{"formula": "AgRuF6", "sg": "P-31c, trigonal", "case": "at 10 GPa", "xc": "HSE06 hybrid DFT", "largest atomic spin magnetic moment [μB]": 1.824}
{"formula": "C6Al2Cl10N2S4", "sg": "P-1", "xc": "HSE06+D3(BJ)", "remark": "doubtful", "hole effective mass (harmonic mean over directions) [m0]": 3.317}
{"formula": "In2MgSiN4", "sg": "I-42m, tetragonal", "case": "+0.8% biaxial strain in the (001) plane", "xc": "r2SCAN meta-GGA", "hole effective mass (harmonic mean over directions) [m0]": 0.987, "total energy per atom referenced to zero strain [meV per atom]": 0.783, "mean in-plane stress (negative in compression) [GPa]": 1.311}
{"formula": "Sb2O3", "sg": "P63mc", "case": "at 12 GPa", "measured": "Sb2O3 (Fd-3m) at ambient pressure: volume = 17.34 Å³/atom (diffraction)", "xc": "GGA-PBEsol", "atomic volume [A^3/atom]": 12.4}